When Mg2GaN [R-3m] is calculated with r2SCAN+SOC, the cell volume per atom is 15.5 Å³/atom.
We ran GGA-PBEsol on PbSnMgTe3 [C2/m] (C2 order with 57% unlike pairs) (remark: doubtful: a label or description may not fit the structure that was computed) and found that its formation energy per atom is -0.48 eV per atom.
We ran GLLB-SC on Ge6SSe3Te2 [P3m1] (biaxially strained by +3% in the (0001) plane) and found that its effective mass of electrons is 0.36 mₑ.
When Ag4InGa5 [Cm] is calculated with PET-OMat-S (machine-learned potential), the min. optical phonon freq. at Γ (imag. as negative) is 20.58 cm-1.
We ran GGA-PBEsol on Co3Pt2 [P-3m1] and found that its maximum local spin moment is 1.866 μB.
When La2Ti2O5Se2 [I4/mmm] (lattice fixed to that of La2Hf2O5Se2) is calculated with HSE, the threshold energy for strong absorption (10 per micrometer) is 3.132 eV, the reflectance R at λ = 589 nm is 21.89 %, the refractive index at 589 nm is 2.755, the imaginary refractive index (589 nm) is 0.096, the refractive index at 193 nm is 2.067 and the imaginary refractive index (193 nm) is 1.099.
We ran rVV10 on alpha-tin(II) oxide (uniaxially strained by +2.4% along [110], zero transverse strain) and found that its strain energy per atom is 5.129 meV per atom and its σ_uniaxial (tensile > 0) is 3.587 GPa.
When RaSrCaFeO6 [F-43m] is calculated with OFR2, the magnetization M is 0.40 μB per atom.
As measured, C4H12Br6O4Ta2 (P-1) has a volume of 14.38 Å³/atom (100 K, diffraction). We ran rVV10 on C4H12Br6O4Ta2 [P-1] and found that its cell volume per atom is 14.7 Å³/atom.
When ZrPt4Se8Te2 [P3m1] (lattice fixed to that of VPt4Se8Te2) is calculated with LDA, the density of states N(E) averaged over approximately E_F ± 0.4 eV is 0.329 states/eV per atom.
When Zr7C3N4 [R-3m] is calculated with GGA-PBEsol, the formation energy per atom is -1.55 eV per atom.
We ran GGA-PBEsol on Mg2WN3 [C2/c] and found that its cell volume per atom is 11.8 Å³/atom.
We ran PET-OMat-S (machine-learned potential) on TiBiO3 [Pm-3m] and found that its cell volume per atom is 12.5 Å³/atom.
When PtCu [Cmmm] is calculated with LDA (remark: doubtful: it includes the strain energy of another functional's geometry), the formation energy per atom is -0.08 eV per atom.
When Pt6Ni5Si [Cmmm] is calculated with GGA-PBEsol, the density of states N(E) averaged over approximately E_F ± 0.4 eV is 1.317 states/eV per atom, the spin polarisation near the Fermi level is -32.00 % and the maximum local spin moment is 0.666 μB.
When AgFeClBr3 [P1] is calculated with revM11, the maximum local spin moment is 4.021 μB.